SnSiO$_{4}$(010) slab (space group #18), 9.8 Å film
functional: DFT-r2SCAN
ionization energy: 7.4 eV

niobium monocarbide (space group #216)
functional: revPBE
DOS near E$_{F}$ (about ±0.2 eV): 0.501 states/eV per atom
average band velocity magnitude at E$_{F}$: 5.291 10⁵ m/s

Ga$_{2}$Al$_{3}$Sb$_{5}$(100) slab (space group #44), 4.4 Å film
functional: SCAN
remark: doubtful: it includes the strain energy of another functional's geometry
surface formation energy: 0.5 J m⁻²

cubic zirconium oxysulfide
functional: DFT (LDA)
unit cell dimension a: 5.644 Å
experiment: a = 5.696 Å

RbLiO (space group #194)
functional: DFT-HSE06
calculated maximum bandgap in the neighbourhood of the Fermi energy: 4.090 eV
calculated energy of the lowest unoccupied state relative to the highest occupied state: 4.090 eV

WSSe (space group Pm)
functional: LDA (VWN)
calculated maximum bandgap in the neighbourhood of the Fermi energy: 0.848 eV
calculated energy of the lowest unoccupied state relative to the highest occupied state: 0.848 eV
experiment: WSSe (P3m1): optical gap = 1.84 eV (film, 1 layer, photoluminescence band centre)

W$_{2}$MoSi$_{6}$ (space group #69), neutral silicon antisite on the tungsten site (SiW), 27-atom cell
functional: DFT-PBEsol
average outward breathing displacement of the defect's nearest neighbours: 0.029 Å
maximum change in position of a host atom: 0.178 Å

bismuth antimonide(11$\bar{2}$0) slab (space group #160), 4.5 Å film
functional: DFT-PBE
surface formation energy: 0.2 J m⁻²